Calculated properties

| Compound | Space group | Case | Functional | Remark | Vacuum work function [eV] | measured |
|---|---|---|---|---|---|---|
| Al2MnCu | P4/mmm | (110) slab, film 6.0 angstroms in thickness | PBEsol | - | 4.65 | - |
| ThCr2Si2-type LaCo2P2 | - | (101) slab, film 3.5 angstroms in thickness | r²SCAN | doubtful | 4.36 | - |
| TiZrPTe2 | R3m | isolated sheet, 2 monolayers | PBE+D3(BJ) | - | 5.00 | - |
| W3Mo2 | Fmmm | (010) slab, film 4.5 angstroms in thickness | PBEsol | - | 4.63 | - |
| WReMoS3Se3 | - | isolated sheet | LDA | doubtful | 4.41 | - |
| Pt2Sn3 | P63/mmc | (0001) slab, film 19.5 angstroms in thickness | LDA | - | 4.23 | - |
| Ta2O5 | - | (010) thin film, thickness of about 13 Å, with substitution of the outermost O by Se | PBEsol | - | 4.41 | - |
| La3Sc | P63/mmc | (0001) slab, film 14.2 angstroms in thickness | LDA | - | 3.47 | - |
| Ni2AuIn2 | P3m1 | (11-20) surface, 6.4 Å film | r²SCAN | - | 4.55 | - |
| NiSnSb2 | R3m | (11-20) surface, 6.3 Å film | PBE | - | 4.29 | - |
| VNbCN | P3m1 | (11-20) slab, film 8.7 angstroms in thickness | PBE | - | 3.54 | - |
| Ti | - | (10-10) film, about 13 Å thick, with Co for the outermost Ti | PBE | - | 4.29 | - |
| AlCu | R-3m | (11-20) slab, film 8.3 angstroms in thickness | vdW-DF | - | 4.29 | - |
| Hf2CSi | Pmn21 | (100) surface, 4.8 Å film | r2SCAN+rVV10+SOC | - | 3.67 | - |
| PNbS4 | I-4 | (100) surface, 14.1 Å film | PBE | doubtful: the cells may differ in a second way, such as a distortion that only some of them made, so their differences needn't come from the stated change | 5.60 | - |
| Au5CuSn6 | C2/m | (100) slab, film 6.6 angstroms in thickness | r²SCAN | - | 4.57 | - |
| TaSnTe4 | P2/m | sheet, 2 layers | vdW-DF-cx | - | 5.08 | - |
| Si2CGe | R3m | (11-20) slab, film 5.1 angstroms in thickness | PBE | - | 4.78 | - |
| CoFe | P-6m2 | (11-20) slab, film 8.6 angstroms in thickness | r²SCAN | doubtful | 4.48 | - |
| MnP-type PdSi | Pnma | (001) slab, film 6.2 angstroms in thickness | PBE | - | 4.53 | - |
| C49 HfSi2 | - | (001) slab, film 7.3 angstroms in thickness | PBEsol | - | 4.35 | HfSi2 (Cmcm): work function 4.51 eV (298 K) |
| Sr3CrN3 | P63/m | (0001) surface, 7.9 Å film | r²SCAN | doubtful | 2.53 | - |
| TiRh | P-6m2 | (11-20) slab, film 5.7 angstroms in thickness | PBE | - | 3.94 | - |
| CsCl-type YCu | - | (110) slab, film 14.7 angstroms in thickness | PBE | - | 3.25 | - |
| HfSnTe2Se2 | - | isolated sheet | PBEsol | doubtful | 5.46 | - |
| TiSi | - | (100) thin film, thickness of about 7 Å, with substitution of the outermost Ti by V | LDA | - | 4.36 | - |
| CaBi2 | - | (001) thin film, thickness of about 9 Å, with substitution of the outermost Ca by La | vdW-DF-cx | - | 3.63 | - |
| epsilon-Au3In | - | (100) slab, film 9.4 angstroms in thickness | PBE | - | 4.69 | - |
| TiZrNTe2 | R3m | isolated sheet, 3 monolayers | LDA | doubtful | 4.62 | - |
| 1T-TaSe2 | P-3m1 | isolated sheet, 2 monolayers | rev-vdW-DF2 | - | 4.98 | TaSe2 (P63/mmc): work function 5.5 eV (film, 4 layers, in-situ ultraviolet photoemission) |
| HfZr2N3 | C2/m | (100) slab, film 13.7 angstroms in thickness | PBEsol | - | 2.52 | - |
| TaNb3Mo2 | P-3m1 | (11-20) slab, film 6.8 angstroms in thickness | PBEsol | - | 4.69 | - |